Computed values

Experimentally, CuGaO2 (R-3m) has a volume of 11.32 Å³/atom (diffraction). DFT (LDA) gives delafossite CuGaO$_{2}$ [R$\bar{3}$m] an atomic volume of 11 Å^3/atom. DFT (LDA) gives Mo2CSi [P-6m2] an atomic volume of 12 Å^3/atom. DFT-r2SCAN predicts that famatinite-type InGa$_{3}$P$_{4}$ [I$\bar{4}$2m] has an atomic volume of 22 Å^3/atom. When unstrained ZnO (P63mc) is measured, the volume is 11.90 Å³/atom (293 K, diffraction). r²SCAN+rVV10 gives ZnO (-2.4% biaxial strain in the (0001) plane) an atomic volume of 11 Å^3/atom.